DFT results

According to HISS, ordered Hg0.2Cd0.8Se0.4Te0.6 in R3m, rhombohedral (on the lattice of HgZn4Se2Te3) has a calculated Eg of 1.4 eV.

According to DFT-HSE06, rhodium nickel germanide (Rh2NiGe) in P4/mmm, tetragonal has a calculated Eg of 0.0 eV.

According to OFR2, CPb4Si3 in P3m1, trigonal has an enthalpy of formation of 0.7 eV per atom.

According to DFT-r2SCAN, BeSeTe4Zn4 in Imm2, orthorhombic (+1% biaxial strain in the (100) plane) has a mean atomic volume of 27 Å3/atom.

According to rVV10, GeTe2 in I4/mmm, tetragonal has a mean atomic volume of 31 Å3/atom.

At the DFT-PBEsol level, CsTaOBrCl3 in P1 (remark: doubtful) shows a directionally averaged hole effective mass (harmonic mean) of 1.797 mₑ.

According to PET-OMAD-S (machine-learned potential), BiTeS in C2/m (+2.4% uniaxial strain along [010]) has a total energy per atom referenced to zero strain of 2.389 meV per atom and a σ (uniaxial, tension positive) of 1.021 GPa.

At the DFT-HSE06 level, the Au-Ag-Cu-In compound Au2AgCuIn2 in P-4m2, tetragonal shows an enthalpy of formation of 0.0 eV per atom.

In experiments on unstrained BaAl2O4 (P63), the density is 3.99 g/cm³. At the DFT-r2SCAN level, BaAl2O4 in Ama2 (+2% biaxial strain in the (001) plane) shows a lattice parameter a of 8.984 Å, a unit-cell edge length b of 9.307 Å, a cell parameter along the c axis of 5.090 Å, a density ρ of 3.985 g/cm3, a mean nearest-neighbor separation of 1.910 Å and a shortest center-to-vertex distance in the O coordination polyhedron of 1.757 Å.

As measured, Pt2Si (I4/mmm) has a volume of 15.49 Å³/atom (diffraction). At the PET-OMat-S (machine-learned potential) level, platinum silicide (Pt2Si) in Fm-3m, cubic shows a mean atomic volume of 16 Å3/atom.

At the DFT-PBEsol level, rubidium gallium hydride (RbGaH) in R-3m, rhombohedral (on the lattice of KGaH) shows a density of states within about 0.2 eV of the Fermi energy of 0.044 states/eV per atom.

According to DFT-PBEsol, ClCoO6Sr in P312, trigonal has an enthalpy of formation of -0.9 eV per atom.

At the DFT-PBEsol level, GeNaP in P6_3mc, hexagonal shows an elastic Debye temperature θD of 347.4 K.

According to PET-OMat-S (machine-learned potential), MoPt2-type Pt2W has an enthalpy of formation of -0.3 eV per atom.

According to DFT-r2SCAN, cesium gold iodide (Cs2AuI) in R3m, rhombohedral has a lowest Γ-point phonon frequency excluding acoustic modes (imaginary reported as negative) of 38.63 cm-1.

According to DFT-r2SCAN, the Zr-Au-In compound ZrAuIn in P6_3mc, hexagonal has a density ρ of 10.58 g/cm3, a mean nearest-neighbor separation of 2.785 Å, a lattice parameter a of 4.592 Å, a cell parameter along the c axis of 6.926 Å and an average of the 10 shortest interatomic distances from the In site of 3.000 Å.